DFT results

According to GFN1-xTB (tight binding), fluorite-type CoSi2 [Fm-3m] (-1.5% biaxial strain in the (001) plane) has a strain energy E$_s$ of 2.967 meV per atom and an average in-plane stress (σ$_{xx}$ + σ$_{yy}$)/2 (tensile > 0) of -2.232 GPa. According to EAM (force field), Ta1 W2 [Fmmm] has a min. optical phonon freq. at Γ (imag. as negative) of 87.20 cm-1. At the HSE06 level, Cu2CdSnTe4 [I-42m] (+2.4% biaxial strain in the (001) plane) shows a computed minimum vertical band gap of 0.586 eV. At the GGA-PBE level, Al1 As1 In1 P1 [Pmm2] ((001)-plane biaxial strain: +3%, cell clamped out of plane) shows a computed minimum vertical band gap of 0.595 eV. At the r2SCAN+rVV10 level, Ag1 In1 Ti2 [P4mm] (-1% strain applied along the [100] axis) shows a DOS near E$_F$ (about ±0.2 eV) of 0.881 states/eV per atom and a Fermi-surface average of v$_F$ of 2.877 10⁵ m/s. At the PBE+D3(BJ) level, Al1 In3 N1 Sb3 [Pmm2] (-0.5% equibiaxial strain in (001)) shows an atomic volume of 27.9 Å³/atom. At the SevenNet-l3i5 (machine-learned potential) level, Ag2TaSbO6 [R-3] shows a bulk modulus K of 178 GPa. According to GGA-PBE, thallium bismuth disulfide (TlBiS$_2$) [R-3m] ((0001)-plane biaxial strain: +1.5%, cell clamped out of plane) has a strain energy E$_s$ of 3.640 meV per atom and an average in-plane stress (σ$_{xx}$ + σ$_{yy}$)/2 (tensile > 0) of 1.411 GPa. According to r²SCAN, HfZn2 [Fd-3m] (on the lattice of HfCo2) has a Poisson's ratio (Voigt–Reuss–Hill average) of 0.312, a longitudinal wave speed c$_L$ in a polycrystal of 5.421 km s⁻¹, a polycrystalline shear wave velocity of 2.833 km s⁻¹ and an elastic Debye temperature θ$_D$ of 395.1 K. As measured, unstrained HfZn2 (cubic Laves, MgCu2 type, Fd-3m) has a Debye temperature of 289 K (calorimetric, low-temperature heat capacity). At the GGA-PBE level, a sheet of TiSnSSe3 (-1% uniaxial strain along a shortest lattice vector) shows an E$_{vac}$ − E$_F$ of 5.52 eV. According to r2SCAN+rVV10, Fe [I4/mmm] has a DOS near E$_F$ (about ±0.4 eV) of 1.073 states/eV per atom and a highest spin magnetic moment among all atomic sites of 2.414 μ_B. Experiment gives Fe (γ, Fm-3m) an ordered moment of 0.7 μB (for Fe, neutron diffraction). According to SevenNet-0 (machine-learned potential), Ag1 Au2 Sn1 [Fm-3m] has an E$_f$ of -0.08 eV per atom. According to r2SCAN+D3(BJ), H2 O4 Se1 [P2$_1$2$_1$2$_1$] (+0.5% strain applied along the [010] axis) has a lattice parameter a of 4.566 Å, a unit-cell edge length b of 8.112 Å, a c lattice constant of 8.210 Å, a calculated density of 3.167 g/cm3, a mean nearest-neighbour distance of 1.261 Å and a shortest bond length from O to its first coordination sphere of 1.011 Å. Measurements on H2 O4 Se1 (P212121) find a = 4.623, b = 8.181, c = 8.542 Å (diffraction, on the paper's own axes). Measurements on unstrained H2 O4 Se1 (P212121) find a density of 2.95 g/cm³ (given as specific gravity). At the GGA-PBE level, CoIr2NiSi4 [Pm] shows a shortest bond length from Si to its first coordination sphere of 2.315 Å and a longest center-to-vertex distance in the Si coordination polyhedron of 2.756 Å. According to LAK, Ge1 Sn1 [P6$_3$/mmc] (remark: doubtful: it includes the strain energy of another functional's geometry) has an E$_f$ of 0.49 eV per atom. At the LDA level, cubic antiperovskite Ca$_3$NAs shows a min. optical phonon freq. at Γ (imag. as negative) of 92.44 cm-1. According to MACE-MPA-0 (machine-learned potential), rutile TiO2 [P42/mnm] has a min. optical phonon freq. at Γ (imag. as negative) of -111.9 cm-1. According to TPSS, Al1 As2 Ga2 N1 [P3m1] ((0001)-plane biaxial strain: +1.5%, cell clamped out of plane) has a DOS near E$_F$ (about ±0.2 eV) of 0.100 states/eV per atom. According to r²SCAN, Al1 Ga3 N4 [Amm2] (+1% strain applied along the [010] axis) has a computed minimum vertical band gap of 2.605 eV. In the lab, Al1 Ga3 N4 (alloy, P63mc) shows a band gap of 3.95 eV (film, 106 nm, 300 K, spectroscopic ellipsometry). At the GGA-PBEsol level, Hf1 Zr1 [P-6m2] (at a pressure of 4.5 GPa) shows a DOS near E$_F$ (about ±0.2 eV) of 0.887 states/eV per atom. At the GGA-PBEsol level, scandium sesquioxide (Sc$_2$O$_3$) [P-3m1] shows a computed minimum vertical band gap of 3.916 eV. Experiment gives Sc2O3 (Ia-3) a band gap of 5.7 eV. According to GFN1-xTB (tight binding), Ti7 V1 [P-6m2] has a C44 of 45.24 GPa, a Poisson's ratio (Voigt–Reuss–Hill average) of 0.328, a longitudinal wave speed c$_L$ in a polycrystal of 6.781 km s⁻¹, a polycrystalline shear wave velocity of 3.431 km s⁻¹ and an elastic Debye temperature θ$_D$ of 441.6 K. According to GGA-PBEsol, Sn2RuTaO6 [Fm-3m] has a DOS near E$_F$ (about ±0.2 eV) of 0.351 states/eV per atom, a spin polarization near the Fermi level of -47.93 % and a highest spin magnetic moment among all atomic sites of 0.648 μ_B. According to GGA-PBE, rhenium (Re) [P6$_3$/mmc] has a min. optical phonon freq. at Γ (imag. as negative) of 83.61 cm-1.